Benchmark for ThCr2Si2-type TlCo2Se2

Volume
- calculated, r2SCAN+rVV10: 20.33 Å³/atom
- calculated, DFT (r2SCAN): 20.88 Å³/atom
- experiment: 19.73 Å³/atom (diffraction)